* ordered Sn0.5Ge0.5C2 in P3m1, No. 156: PBEsol volume 10.8 Å³ per atom
* Cs2TaBr6 in Fm-3m, No. 225: PET-MAD-S 1.6 (machine-learned potential) volume 34.9 Å³ per atom
* fcc Kr in Fm-3m: HSE06+D3 volume 55.6 Å³ per atom
* PdCuZn4 in C2/m: r2SCAN volume 13.5 Å³ per atom
* NiTi in P31m: EAM (force field) (remark: doubtful) volume 14.2 Å³ per atom; vs experimental value: NiTi (P21/m): volume 13.73 Å³/atom (diffraction)
* MgCu2SiS2TeSe in P1, No. 1: PBEsol volume 21.0 Å³ per atom
* B19 MoRh, -2.4% [100] uniaxial strain: PBEsol volume 14.1 Å³ per atom
* molybdenum (Mo) in Im-3m, No. 229, -0.75% equibiaxial strain in (111): PBEsol volume 15.2 Å³ per atom; vs experimental value: unstrained Mo (Im-3m): volume 15.58 Å³/atom (diffraction)
* Nd2Ni4AlSi3 in P-4m2, No. 115: r2SCAN volume 15.7 Å³ per atom
* PrCoC2 in Cc: SevenNet-l3i5 (machine-learned potential) volume 13.3 Å³ per atom
* Fe4CoPd2Ni in P4/mmm, No. 123: MACE-MPA-0 (machine-learned potential) volume 12.8 Å³ per atom
* BaZn7O8 in P3m1: PBEsol volume 13.0 Å³ per atom